Calculated properties

Crystal  Space group  Case  Method  Result  experiment
TaNbCu3Al3  P4mm, No. 99  -  r²SCAN+D3(BJ)-ATM  formation energy -0.1 eV per atom  -
GaAl<sub>2</sub>BSb<sub>4</sub>  Pm  -  r²SCAN  avg. distance from Al to its 4 NNs 2.658 angstrom; avg. distance from B to its 4 NNs 2.372 angstrom  -
HgSc4As4S  R3m, No. 160  -  HISS  CBM effective mass 0.38 mₑ  -
SrPt<sub>4</sub>Ag  F-43m  fixed CaPt<sub>4</sub>Ag cell  r²SCAN  average nearest-neighbor distance ⟨d<sub>NN</sub>⟩ 2.814 angstrom; avg. NN distance at the Sr site (16 neighbors) 3.160 angstrom  -
CsCd<sub>2</sub>GaSe<sub>4</sub>  I-42m  -  r²SCAN+D3(BJ)-ATM  formation energy -0.8 eV per atom  -
SrCd2Bi2  P-3m1  -  PBEsol  formation energy -0.4 eV per atom  -
Y2PdCdAl4  Amm2  -  r²SCAN  electronic density of states near the Fermi level (within about 0.2 eV) 0.360 states/eV per atom  -
cobalt thiogallate  I-4  -  MACE-MPA-0 (machine-learned potential)  formation energy -0.5 eV per atom  -
PtNiSi  P4<sub>2</sub>/mmc  -  r²SCAN  formation energy -0.6 eV per atom  -
CuCd<sub>2</sub>Zn<sub>3</sub>O<sub>6</sub>  R3  -  PBEsol+DMFT  calculated band-gap energy 2.1 eV  -
CaY2SnC  P4/mmm  -  PBEsol  softest optical mode frequency at q = 0 (negative if unstable) 98.16 1/cm  -
Mg2Pb3S4Se  R3m  -  PBEsol  softest optical mode frequency at q = 0 (negative if unstable) -25.23 1/cm  -
Fe<sub>4</sub>Al<sub>3</sub>  I4/mmm  -  MEAM (force field)  elastic stiffness c11 132.3 GPa; elastic stiffness c12 155.1 GPa; elastic stiffness c13 99.71 GPa; elastic stiffness c33 172.1 GPa; elastic stiffness c44 66.79 GPa  -
ordered RhSn<sub>1.5</sub>Ge<sub>0.5</sub>  Fmm2  fixed Rh<sub>2</sub>InSn<sub>3</sub> cell  r²SCAN  electronic density of states near the Fermi level (within about 0.2 eV) 0.394 states/eV per atom  -
CaZnSn  C2/m  -  WC  average volume per atom 23 Å³ per atom  CaZnSn (P63mc): volume 23.86 Å³/atom (diffraction)
TaPt2Cu  I4/mmm  -  PBEsol  bulk modulus K 265 GPa  -